First-principles data

compound & space group & system & theory & remark & result & measured \\
\hline
LiTePSe & R3m & - & PET-MAD-S 1.6 (machine-learned potential) & without LO-TO splitting & highest phonon wavenumber at q = 0 (without LO–TO splitting) 367 cm-1 & - \\
calcium cadmium nitride (Ca$_6$Cd$_2$N) & Fm-3m & - & DFT-r2SCAN & - & average volume per atom 28.6 Å³ per atom & - \\
IO$_6$ScSi & P312 & - & WC & - & average electron effective mass 0.87 m_e & - \\
strontium gold oxide (SrAuO$_2$) & Cmmm & - & vdW-DF-cx & - & density of states within about 0.2 eV of the Fermi energy 0.102 states/eV per atom & - \\
Ni-Zn-Al compound Ni$_5$ZnAl$_2$ & Cmmm & - & DFT-HSE06 & - & calculated electronic band gap 0.00 eV & - \\
MgPb$_4$S$_4$Se & R3m & - & TPSS & - & hole conductivity effective mass (directional harmonic mean) 0.180 m_e & - \\
strontium cadmium chromium oxide (SrCdCr$_2$O$_8$) & I-4m2 & - & CAM-B3LYP+SOC & without LO-TO splitting & highest phonon wavenumber at q = 0 (without LO–TO splitting) 997 cm-1 & - \\
brownmillerite barium indium oxide & - & -0.5% biaxial strain in the (001) plane & DFT-HSE06 & - & calculated lowest direct band-gap energy E$_{dir}$ 2.226 eV & Ba2In2O5 (Ima2): optical gap 2.94 eV (at an unstated temperature, by diffuse reflectance spectroscopy, on a polycrystal) \\